Simulation summary

Q: What does SevenNet-l3i5 (machine-learned potential) give for rutile TiO$_2$ (-1.5% (001) biaxial strain) (remark: without LO-TO splitting)?
A: The ω$_{max}$(Γ) is 783 cm^-1.
As measured, unstrained TiO2 (rutile, P42/mnm) has a highest zone-centre phonon of 24.78 THz (B2g mode, Raman scattering).

Q: What does r²SCAN give for Sc$_4$AlN$_5$ [C2/m] (remark: without LO-TO splitting)?
A: The ω$_{max}$(Γ) is 672 cm^-1.

Q: What does DFT-LDA give for TiGe [F$\bar{4}$3m] (lattice parameters set to SnGe values) (remark: without LO-TO splitting)?
A: The ω$_{max}$(Γ) is 195 cm^-1.

Q: What does PET-OMat-S (machine-learned potential) give for TaP [P$\bar{6}$m2] (lattice parameters set to MoP values) (remark: without LO-TO splitting)?
A: The ω$_{max}$(Γ) is 421 cm^-1.
Experiment gives unstrained TaP (I41md) a highest zone-centre phonon of 411 cm⁻¹ (single crystal, Raman at room temperature).

Q: What does MACE-MPA-0 (machine-learned potential) give for anti-Ruddlesden–Popper Ca$_4$As$_2$O (remark: without LO-TO splitting)?
A: The ω$_{max}$(Γ) is 399 cm^-1.

Task: estimate the PET-OMat-S (machine-learned potential) result for alpha-NiS (+1.2% (11$\bar{2}$0) biaxial strain) (remark: without LO-TO splitting).
Answer: ω$_{max}$(Γ) 265 cm^-1
Experiment gives unstrained NiS (R3m) a highest zone-centre phonon of 370 cm⁻¹ (Raman).

Task: estimate the PET-OMat-S (machine-learned potential) result for CoNi$_2$Cu [P$\bar{6}$m2] (remark: without LO-TO splitting).
Answer: ω$_{max}$(Γ) 290 cm^-1

Task: estimate the GGA-PBEsol result for Cr2Tl [I4/mmm] (+1.5% uniaxial strain along [001], other dimensions held) (remark: without LO-TO splitting).
Answer: ω$_{max}$(Γ) 331 cm^-1

Task: estimate the GGA-PBE result for rock-salt YS [Fm-3m] (remark: without LO-TO splitting).
Answer: ω$_{max}$(Γ) 282 cm^-1

Q: What does r²SCAN give for InGaTe2 [I222] (remark: without LO-TO splitting)?
A: The ω$_{max}$(Γ) is 207 cm^-1.

Task: estimate the PET-MAD-S 1.6 (machine-learned potential) result for CdO [P4$_2$/mnm] (remark: without LO-TO splitting).
Answer: ω$_{max}$(Γ) 499 cm^-1
As measured, CdO (rocksalt, Fm-3m) has a highest zone-centre phonon of 262 cm⁻¹ (infrared measurements).

Q: What does GGA-PBEsol give for a 2D sheet of ZrS$_2$ (biaxially strained in plane by +0.75%) (remark: without LO-TO splitting)?
A: The ω$_{max}$(Γ) is 337 cm^-1.

Q: What does MACE-MPA-0 (machine-learned potential) give for LiPb$_2$O$_6$I [Fm$\bar{3}$m] (remark: without LO-TO splitting)?
A: The ω$_{max}$(Γ) is 661 cm^-1.

Task: estimate the SevenNet-l3i5 (machine-learned potential) result for CoHgAsBr [P3m1] (remark: without LO-TO splitting).
Answer: ω$_{max}$(Γ) 272 cm^-1

Task: estimate the PET-OMat-S+D3(BJ) (machine-learned potential) result for In2SeS [P-6m2] (remark: without LO-TO splitting).
Answer: ω$_{max}$(Γ) 271 cm^-1

Q: What does GFN1-xTB (tight binding) give for 3R-MoSe2 [R3m] (remark: doubtful: it relaxed to a cell whose proportions differ from the given one's by over 8%; without LO-TO splitting)?
A: The ω$_{max}$(Γ) is 290 cm^-1.
Experiment gives MoSe2 (bilayer, P63/mmc) a highest zone-centre phonon of 354 cm⁻¹ (few layers, 2 layers, 4 K, near-resonant Raman).

Q: What does GGA-PBEsol give for AlN (lattice parameters set to WN values) (remark: without LO-TO splitting)?
A: The ω$_{max}$(Γ) is 856 cm^-1.
Experiment gives AlN (F-43m) a highest zone-centre phonon of 646 cm⁻¹ (film, infrared spectroscopic ellipsometry).

Q: What does GGA-PBE give for α-Ti [P6$_3$/mmc] ([0001], [1$\bar{1}$00] shear strain component = +5.4%) (remark: doubtful: differences from other cells or methods may come from unequal k-meshes, smearings or other settings; without LO-TO splitting)?
A: The ω$_{max}$(Γ) is 188 cm^-1.

Task: estimate the r²SCAN result for CdZn$_3$S$_2$Se$_2$ [R3m] (remark: without LO-TO splitting).
Answer: ω$_{max}$(Γ) 334 cm^-1

Task: estimate the PBEsol+D3(BJ)-ATM result for zinc-blende InAs [F-43m] (+0.75% biaxial strain in the (110) plane) (remark: without LO-TO splitting).
Answer: ω$_{max}$(Γ) 215 cm^-1
In experiments on unstrained InAs (F-43m), the highest zone-centre phonon is 216.3 cm⁻¹ (Raman line scan).

Task: estimate the GGA-PBE result for Pt$_2$ZnAg [P4/mmm] (under biaxial strain of -3% in the (001) plane, other dimensions fixed) (remark: without LO-TO splitting).
Answer: ω$_{max}$(Γ) 238 cm^-1

Q: What does SevenNet-0 (machine-learned potential) give for BaCaHf$_2$O$_6$ [Amm2] (remark: without LO-TO splitting)?
A: The ω$_{max}$(Γ) is 769 cm^-1.

Q: What does PBE+D3(BJ) give for β-GaS (-0.75% uniaxial strain parallel to [1$\bar{1}$00]) (remark: without LO-TO splitting)?
A: The ω$_{max}$(Γ) is 361 cm^-1.
As measured, unstrained GaS (β, P63/mmc) has a highest zone-centre phonon of 359.9 cm⁻¹ (298 K, A1g mode, Raman).

Task: estimate the PET-MAD-S 1.6+D3(BJ) (machine-learned potential) result for ScInN$_2$ [R$\bar{3}$m] (+1.2% uniaxial strain parallel to [1$\bar{1}$00]) (remark: without LO-TO splitting).
Answer: ω$_{max}$(Γ) 611 cm^-1